Computed values

O6 Pb2 Sn1 Ti1 (Fm$\bar{3}$m) / DFT (PBE) (remark: without LO-TO splitting) / highest Γ-point phonon frequency: 765 cm⁻¹
Ba1 Hf1 O9 Si3 (P$\bar{6}$c2), -0.8% equibiaxial strain in (0001) / mBJ / theoretical min. direct gap: 7.332 eV
iron selenide (Cmme), -1.2% equibiaxial strain in (001) / rev-vdW-DF2 / net spin moment: 0.00 μB per atom
wurtzite magnesium telluride / DFT (PBE) / cell volume per atom: 35.0 Å^3/atom [experiment: volume 32.42 Å³/atom (diffraction)]
Al1 Ga2 In1 O6 (R3), +3% strain applied along the [1$\bar{1}$00] axis / PET-MAD-S 1.6+D3(BJ) (machine-learned potential) / energy difference ΔE with respect to the unstrained lattice: 7.390 meV/atom / axial stress under uniaxial loading (tensile positive): 7.786 GPa
In1 N4 Sc2 Y1 (I$\bar{4}$m2), +1% equibiaxial strain in (001) / DFT (LDA) / cell volume per atom: 12.3 Å^3/atom
SrCaSi (Pnma), +2% biaxial strain in the (001) plane, other dimensions held / DFT (r2SCAN) / nearest-neighbor distance averaged over all atoms: 3.142 Å / shortest Sr–X distance (X in the first shell): 3.275 Å / maximum distance from Sr to its first-shell neighbors: 3.877 Å
BP, sheet / HSEsol / theoretical min. direct gap: 1.339 eV
Mo1 Nb1 Si8 W2 (Cmmm), +1.5% equibiaxial strain in (100) / PET-OMat-S (machine-learned potential) / energy difference ΔE with respect to the unstrained lattice: 9.779 meV/atom / mean in-plane stress σ$_∥$ (positive = tensile): 7.181 GPa
WMoN2 (P3m1), +1.2% uniaxial strain along [11-20] / DFT (PBE) / density of states within about 0.2 eV of the Fermi energy: 0.356 states/eV per atom / energy difference ΔE with respect to the unstrained lattice: 2.423 meV/atom / axial stress under uniaxial loading (tensile positive): 6.095 GPa
Ge1 Si5 Sn2 (Pm) / DFT (PBE) (remark: doubtful: it includes the strain energy of another functional's geometry) / heat of formation: 0.15 eV/atom
Ga2 S1 Se1 (R3m), applied [1$\bar{1}$00]–[0001] shear of +1.12% / r²SCAN+D3(BJ) / harmonic mean of the directional hole effective masses: 0.392 m_e / energy difference ΔE with respect to the unstrained lattice: 0.097 meV/atom / shear stress σ$_s$: 0.116 GPa
α-germanium telluride (R3m), -2.4% equibiaxial strain in (10$\bar{1}$0) / DFT (r2SCAN) / cell volume per atom: 28.0 Å^3/atom [experiment: unstrained GeTe (Fm-3m): volume 27.27 Å³/atom (diffraction)]
Al2 Eu1 Ga1 Mn1 (Pnma) / PBE+U / maximum atom-resolved spin moment: 6.740 Bohr magnetons
W2V2S3Se5 (P3m1), on the lattice of W2Mo2S3Se5 / PBE+D3(BJ) / density of states within about 0.4 eV of the Fermi energy: 0.291 states/eV per atom / spin polarization ratio near the Fermi energy: -19.98 % / maximum atom-resolved spin moment: 0.780 Bohr magnetons
CaCu2Si2 (I4/mmm) / DFT (LDA) / cell volume per atom: 15.3 Å^3/atom [experiment: volume 16.32 Å³/atom (diffraction)]